Calculated properties

* Ca₃O₅Si [P4̄3m, #215]: rigid-ion Morse (force field) (remark: without LO-TO splitting) ω_max(Γ) 949 cm⁻¹
* ordered Hf₀.₅Zr₁.₅Hg [P4mm, #99]: HSE06 (remark: without LO-TO splitting) ω_max(Γ) 207 cm⁻¹
* BGa₃In₂P₆ [Pmm2, #25], on the lattice of In2Ga3BAs6: r2SCAN (remark: without LO-TO splitting) ω_max(Γ) 564 cm⁻¹
* C₂Ti₃ [P3̄m1, #164]: PBEsol (remark: without LO-TO splitting) ω_max(Γ) 642 cm⁻¹
* Hg₂Se₃Zn [P3m1, #156]: r2SCAN (remark: without LO-TO splitting) ω_max(Γ) 213 cm⁻¹
* ReTa₄W [P4/mmm, #123]: vdW-DF3-opt1 (remark: without LO-TO splitting) ω_max(Γ) 199 cm⁻¹
* L12 Pt3Sn [Pm-3m], +1% biaxial strain in the (111) plane: HSE06 (remark: without LO-TO splitting) ω_max(Γ) 172 cm⁻¹
* blue gold (AuIn₂), +0.5% biaxial strain in the (110) plane: MACE-MPA-0 (machine-learned potential) (remark: without LO-TO splitting) ω_max(Γ) 107 cm⁻¹
* graphite (C) [P63/mmc], +2% uniaxial strain along [1-100], other dimensions held: GFN1-xTB (tight binding) (remark: without LO-TO splitting) ω_max(Γ) 1466 cm⁻¹ [lab value: unstrained C (graphite, P63/mmc): highest zone-centre phonon = 1587 cm⁻¹ (single crystal, E1u mode, infrared-active)]
* FeGeRhRu [F4̄3m, #216]: LDA (remark: without LO-TO splitting) ω_max(Γ) 225 cm⁻¹
* HgZn4Te5 [I-4m2], at 2 GPa: PBEsol (remark: without LO-TO splitting) ω_max(Γ) 203 cm⁻¹
* BiGeSb₃SiZn₂ [P1, #1]: PET-OMAD-S (machine-learned potential) (remark: without LO-TO splitting) ω_max(Γ) 319 cm⁻¹
* HfPd5 [Cmmm], on the lattice of TiPd5: MACE-MPA-0 (machine-learned potential) (remark: without LO-TO splitting) ω_max(Γ) 212 cm⁻¹
* AsNb [I4₁md, #109]: N12 (remark: without LO-TO splitting) ω_max(Γ) 284 cm⁻¹ [lab value: highest zone-centre phonon = 275 cm⁻¹ (body-centred tetragonal, non-centrosymmetric (C4v), single crystal, 300 K, Raman spectroscopy)]
* CuHfTa [I4mm, #107]: PBEsol (remark: without LO-TO splitting) ω_max(Γ) 170 cm⁻¹
* ordered Rb₀.₅K₂.₅P [P3m1, #156], +1.5% biaxial strain in the (0001) plane, other dimensions held: r2SCAN (remark: without LO-TO splitting) ω_max(Γ) 173 cm⁻¹
* HfSe₂ [I4̄2d, #122]: r2SCAN (remark: without LO-TO splitting) ω_max(Γ) 241 cm⁻¹
* CdF₆RbSb [P312, #149]: PBEsol (remark: without LO-TO splitting) ω_max(Γ) 408 cm⁻¹
* ordered K₀.₅Rb₀.₅TlO [Cm, #8], -1.6% biaxial strain in the (010) plane: PBEsol (remark: without LO-TO splitting) ω_max(Γ) 362 cm⁻¹
* ordered CuAlS₁.₅Te₀.₅ [C2, #5]: PBEsol (remark: without LO-TO splitting) ω_max(Γ) 421 cm⁻¹
* InGaS2 [R3m], +0.5% uniaxial strain along [0001]: HSE06+D3(BJ) (remark: without LO-TO splitting) ω_max(Γ) 350 cm⁻¹
* PbSe₄Sn₃ [Cmmm, #65]: r2SCAN (remark: without LO-TO splitting) ω_max(Γ) 147 cm⁻¹
* BSb₂Ti₆ [P6̄2m, #189]: HSE06 (remark: without LO-TO splitting) ω_max(Γ) 579 cm⁻¹
* Al₂BiLaO₆ [R3, #146]: PBEsol (remark: without LO-TO splitting) ω_max(Γ) 735 cm⁻¹